DFT results

Compound & Space group & Case & Method & Remark & Result & experiment \\
\hline
GaN & - & sheet & DFT (PBEsol) & - & electron affinity 3.0 eV & - \\
TiSi$_{2}$O$_{6}$ & C222, #21 & biaxial ε$_{∥}$ = +2.4%, (100) plane & GLLB-SC & - & calculated smallest direct gap 6.617 eV & - \\
MnRh2Ti & Fm-3m & - & DFT (PBE) & doubtful & mean Fermi velocity 3.513 10⁵ m/s & - \\
RuGe & F$\bar{4}$3m, #216 & - & DFT (PBE) & - & energy of formation 0.5 eV/atom & - \\
CrTiCN & Pm, #6 & - & DFT (r2SCAN) & - & energy of formation -1.0 eV/atom & - \\
CdHgAsBr & R3m, #160 & - & DFT (PBEsol) & - & volume 31 Å³/atom & - \\
ordered Ga$_{0.125}$Sc$_{0.75}$In$_{0.125}$N & C2/m, #12 & - & SevenNet-0 (machine-learned potential) & - & shear modulus (Hill average) 103.6 GPa; Young's modulus (Hill average) 264.3 GPa; Poisson's ratio (Hill average) 0.275; longitudinal speed of sound in a polycrystal 8.081 km/s; transverse speed of sound in a polycrystal 4.501 km/s; elastic Debye temperature 661.2 K & - \\
platinum diarsenide (PtAs$_{2}$) & Pnnm, #58 & - & DFT (PBEsol) & - & density 10.31 g/cm³; mean distance to the nearest neighbour 2.457 Å; lattice constant a 4.791 Å; lattice constant b 6.006 Å; lattice constant c 3.863 Å; mean distance from the Pt site to its 6 nearest neighbours 2.494 Å & PtAs2 (Pa-3): density = 10.8 g/cm³ \\
ordered In$_{0.5}$Ga$_{0.5}$S$_{0.5}$Se$_{0.5}$ & P$\bar{3}$m1, #164 & biaxial ε$_{∥}$ = +3.6%, (0001) plane & PBE+D3(BJ) & - & energy relative to the unstrained cell 17.12 meV/atom; mean in-plane stress, positive in tension 2.901 GPa & - \\
CoFe & R$\bar{3}$m, #166 & - & DFT-LDA & - & density of states within about 0.2 eV of the Fermi level 1.508 states/eV per atom; mean Fermi velocity 3.517 10⁵ m/s; largest spin moment on one atom 0.000 μB & CoFe (Pm-3m): ordered moment = 2.9 μB (for Fe, ordered alloy, neutron diffraction and magnetometer) \\
elpasolite K2LiScF6 & Fm-3m & at 6 GPa & DFT (PBE) & - & shear modulus (Hill average) 34.38 GPa; Young's modulus (Hill average) 89.19 GPa; elastic constant C11 113.2 GPa; elastic constant C12 53.28 GPa; elastic constant C44 37.70 GPa & - \\
Ni2PCl & P-4m2 & - & SevenNet-0 (machine-learned potential) & doubtful: it relaxed to a cell whose proportions differ from the given one's by over 8% & energy of formation -0.3 eV/atom & - \\
NbRu & P4/mmm, #123 & - & DFT (r2SCAN) & - & volume 16 Å³/atom & volume = 15.21 Å³/atom (diffraction) \\
CuCo2InO4 & C2/m & -1% biaxial strain in the (001) plane & DFT (PBE) & - & density of states within about 0.2 eV of the Fermi level 0.389 states/eV per atom; energy relative to the unstrained cell 1.489 meV/atom; mean in-plane stress, positive in tension -2.657 GPa & - \\
MgAg2Al & Fm-3m & - & DFT (r2SCAN) & - & volume 17 Å³/atom & - \\
ordered AlSb$_{0.5}$As$_{0.5}$ & P3m1, #156 & - & hybrid DFT (HSE06) & - & calculated band gap 1.0 eV & - \\